First-principles data

Sn3Se2Te (space group P-3m1), neutral Sn-on-Te antisite, 24-atom cell by GGA-PBE -> calculated gap between filled and empty levels 0.000 eV
SnO, two-dimensional (2D) nanosheet by GGA-PBEsol (remark: doubtful: the cells may differ in a second way, such as a distortion that only some of them made, so their differences needn't come from the stated change) -> calculated band gap 2.79 eV
Ti4CrFe2Ni (space group R3m), (11-20) surface, 8.5 Å film by GGA-PBE (remark: doubtful) -> surface energy 2.34 J/m2
Mg3SSe2 (space group P3m1), (11-20) surface, 4.1 Å film by rSCAN -> electron affinity 3.11 eV
W2S3Se (space group P2/m), sheet, 2 layers by rev-vdW-DF2 -> ionization potential 5.13 eV
trigonal Li3LaCSe (space group P3m1), (11-20) face, 10.1 Å film by r²SCAN (remark: doubtful: it includes the strain energy of another functional's geometry) -> surface energy 0.67 J/m2
tetragonal GeSe2 (space group I-42d), neutral Va_Se, 24-atom cell by GGA-PBE -> calculated widest gap near the Fermi level 1.037 eV, calculated gap between filled and empty levels 1.037 eV [measured: undoped GeSe2 (amorphous): optical gap 2.25 eV]
AlAs (space group Pa-3), (001) surface, 3.5 Å film by DFT-LDA -> calculated smallest direct gap 2.103 eV [measured: bulk AlAs (zincblende, F-43m): smallest direct gap 3.03 eV (300 K, excitonic gap, photoluminescence)]
cubic La3GaBr3 (space group Pm-3m) by GGA-PBE -> calculated band gap 0.00 eV
SrPd2Ge2 (space group I4/mmm), (100) surface, 4.4 Å film by WC (remark: doubtful: it includes the strain energy of another functional's geometry) -> surface energy 1.07 J/m2
tetragonal CaIn2Si2 (space group P4mm) by GGA-PBEsol -> formation energy 0.04 eV/atom
cubic Be4NiSi (space group F-43m), neutral Ni_Be, 24-atom cell, from the pure elements by PET-OMat-S (machine-learned potential) -> formation energy -1.59 eV
TiSiO4 (space group Cmmm), (100) surface, 6.3 Å film by GGA-PBE -> mean distance to the nearest neighbour 1.769 Å, distance between the film's outermost nuclei 5.943 Å, shortest distance between two atoms 1.666 Å
SnSi3O8 (space group Immm), Al substituting for Si (6-fold site), 1 in 12 by GGA-PBE -> lattice constant a 5.700 Å, lattice constant b 6.146 Å, lattice constant c 6.355 Å, mean distance from the doped site to its 6 nearest neighbours 1.918 Å, change in volume per atom 1.197 %
BiSb3Se6 (space group R3m), P substituting for Se (site 3 of 6), 4.17% P by PBE+D3(BJ) -> lattice constant a 4.029 Å, lattice constant c 56.14 Å, mean distance from the doped site to its 3 nearest neighbours 2.720 Å, change in volume per atom -1.511 %
monoclinic GeSi2N4 (space group P21/m), (100) face, 13.5 Å film by GGA-PBEsol -> ionization potential 6.93 eV
BiSbSeTe2 (space group Cm), neutral Bi interstitial, 30-atom cell, from the pure elements by DFT-LDA (remark: doubtful: it includes the strain energy of another functional's geometry) -> formation energy 1.89 eV
tetragonal CuI (space group P4/nmm) by PBEsol+D3(BJ) -> calculated band gap 1.44 eV [measured: CuI (F-43m): band gap 2.95 eV]
TiPb2S6 (space group P-3m1), N substituting for S (site 1 of 3), 16.7% N by GGA-PBE (remark: doubtful: the moment doesn't fit the electron count, so bands are partly filled on this k-mesh) -> net spin moment of the cell 0.891 μB, largest spin moment on one atom 0.414 μB
rhombohedral BiSbSe3 (space group R3m), two-dimensional (2D) nanosheet, 3 layers by DFT-LDA -> ionization potential 5.62 eV
cubic Li3MgAg4 (space group Im-3m) by GGA-PBEsol (remark: doubtful) -> density of states within about 0.4 eV of the Fermi level 0.314 states/eV per atom
m-ZrO2, (001) face, 10.4 Å film by GGA-PBEsol -> electron affinity 3.50 eV [measured: ZrO2 (phase not stated): electron affinity 2.07 eV]
monoclinic ordered Sc0.5In0.25Al0.25N (space group C2/m) by GGA-PBE -> shortest distance between two atoms 2.152 Å
Bi4Sb2Te4S5, two-dimensional (2D) nanosheet by GGA-PBEsol -> electron affinity 4.89 eV